Computed values

FeNiPt6 [I4/mmm] by DFT-LDA -> computed electronic band gap 0.00 eV
Cs2MoI3Br3 [P-3m1], (0001) in-plane biaxial strain of +2% by r2SCAN meta-GGA -> net magnetization 0.22 μB per atom
FeGa3 [P42/mnm], -1.5% uniaxial strain along [100] by rSCAN -> computed smallest direct gap 0.843 eV
Cr5Si [Cmmm], at a pressure of 5 GPa by N12 -> DOS near EF (about ±0.2 eV) 0.735 states/eV per atom, spin polarization near EF -10.33 %, maximum site-projected spin moment 0.858 μ_B
Y3MnAl3Sn2 [P-62m] by r2SCAN meta-GGA -> DOS near EF (about ±0.2 eV) 0.498 states/eV per atom, spin polarization near EF -11.98 %, maximum site-projected spin moment 3.319 μ_B
ZnS [P63mc], (0001) in-plane biaxial strain of +3% by r2SCAN meta-GGA -> V/N 20.4 Å³ per atom; vs experiment: unstrained ZnS (16-layer polytype, P63mc): volume 19.78 Å³/atom (diffraction)
Sr3Al3Si2SbO14 [P321] by GGA-PBEsol -> ΔEf -2.94 eV atom⁻¹
MgWCo4Ga2 [P4/mmm] by LAK (remark: doubtful: it includes the strain energy of another functional's geometry) -> ΔEf 0.01 eV atom⁻¹
Sr3IrC3P2N [Pm] by HSE06 hybrid DFT -> mean Ir-site bond distance (CN = 3) 1.870 angstrom
TaCr2InB4 [Pmmm] by vdW-DF2 -> DOS near EF (about ±0.2 eV) 0.493 states/eV per atom
Ga2B3N4As [Imm2], using the Al2B3N4As cell parameters by r2SCAN+D3(BJ) -> mean nearest-neighbor separation 1.697 angstrom, Ga-site bond distance averaged over the first neighbor shell 1.914 angstrom
TiCu3 [Fm-3m] by EAM (force field) -> V/N 13.7 Å³ per atom
C8H12O4 [P-1], at 4 GPa by DFT-LDA -> conduction-band effective mass 3.31 m₀
LaSmRh4Si4 [Cmmm], (010) in-plane biaxial strain of -0.5% by HSE06 hybrid DFT (remark: doubtful) -> DOS near EF (about ±0.2 eV) 0.329 states/eV per atom, spin polarization near EF 0.12 %
HfZr3Sb2As2 [P3m1] by GGA-PBEsol -> ΔEf -1.00 eV atom⁻¹
WFeIr2 [P4/mmm] by GGA-PBEsol -> density 19.33 g cm⁻³, mean nearest-neighbor separation 2.665 angstrom, cell parameter a 3.769 angstrom, c-axis lattice parameter 3.775 angstrom, mean W-site bond distance (CN = 12) 2.666 angstrom
MnFe3Si4 [R3], (0001) in-plane biaxial strain of -1.6% by GGA-PBEsol -> V/N 10.7 Å³ per atom
La5Sb4As [Immm] by SevenNet-0 (machine-learned potential) -> V/N 33.9 Å³ per atom
Sr2FePtO6 [R-3] by r2SCAN meta-GGA -> computed electronic band gap 0.00 eV
BaAl2ZrO6 [R32], at a pressure of 12 GPa by TPSS -> computed smallest direct gap 3.240 eV
W2MoReSe8 [Imm2], +3% (010) biaxial strain, out-of-plane dimension fixed by optB88-vdW -> computed electronic band gap 0.00 eV
Sc2In2GaN5 [R3m] by PET-OMat-S (machine-learned potential) -> C44 77.19 GPa, νH 0.291, longitudinal sound velocity vl (polycrystalline) 6.671 km/s, polycrystalline transverse sound velocity 3.619 km/s, Debye temperature from elastic wave velocities 528.3 K
3R-ScCuO2, +4.5% (0001) biaxial strain, out-of-plane dimension fixed by HSE06 hybrid DFT -> computed smallest direct gap 3.722 eV, mh* (harmonic average over directions) 3.421 m₀, strain energy Es 41.91 meV atom⁻¹, half-trace of the in-plane stress tensor (compression negative) 11.10 GPa; vs experiment: unstrained ScCuO2 (3-layer polytype, R-3m): optical gap 3.88 eV (powder, UV-vis absorption spectra)
ZnCdHg3S2Te3 [Pm], (001) in-plane biaxial strain of -0.5% by GGA-PBEsol -> V/N 29.1 Å³ per atom
BaPtTeO6 [P312] by MACE-MPA-0 (machine-learned potential) -> V/N 16.1 Å³ per atom
ZnSe [P42/mnm], (100) in-plane biaxial strain of -1.5% by DFT-LDA -> mh* (harmonic average over directions) 0.348 m₀; vs experiment: unstrained ZnSe (F-43m): hole mass 0.6 m_e (density-of-states)
CaCePd2As2 [Pmma] by GGA-PBEsol -> maximum site-projected spin moment 0.238 μ_B, DOS near EF (about ±0.4 eV) 2.139 states/eV per atom, spin polarization near EF 13.22 %
VInF3 [Pm-3m] by HSE06 hybrid DFT -> net magnetization 0.00 μB per atom
MgRuIrSn [F-43m] by GGA-PBEsol -> DOS near EF (about ±0.2 eV) 0.381 states/eV per atom, mean Fermi speed 6.792 10⁵ m/s, modulus of rigidity (Hill average) 100.7 GPa, E_Hill 256.6 GPa, C11 297.0 GPa, C12 135.4 GPa
Ga5AlAs4Sb2 [P3m1] by HSE06 hybrid DFT -> computed electronic band gap 0.37 eV
C52H46S4 [P-1] by sX-LDA -> computed electronic band gap 2.28 eV
Ti2TaVN2 [P4mm], (100) in-plane biaxial strain of -1.5% by r2SCAN+rVV10 -> V/N 11.7 Å³ per atom